cubic hafnium germanide HfGe(001) (#225), film 16.1 angstroms in thickness / r2SCAN+SOC / calculated energy band gap: 0.00 eV [lab value: bulk HfGe (Pnma): band gap 0 eV (metallic, no gap)]
orthorhombic vanadium carbide V$_{3}$C (#63) / HISS / calculated energy band gap: 0.00 eV
TaRh (Pmma), (001) surface, 14.3 Å film / DFT (r2SCAN) / calculated energy band gap: 0.00 eV [lab value: bulk TaRh (phase not stated): band gap 0 eV (a metal, no gap)]
monoclinic Ag-Cu compound Ag$_{4}$Cu$_{3}$(001) (#12), film 7.5 angstroms in thickness / hybrid DFT (HSE06) / calculated energy band gap: 0.00 eV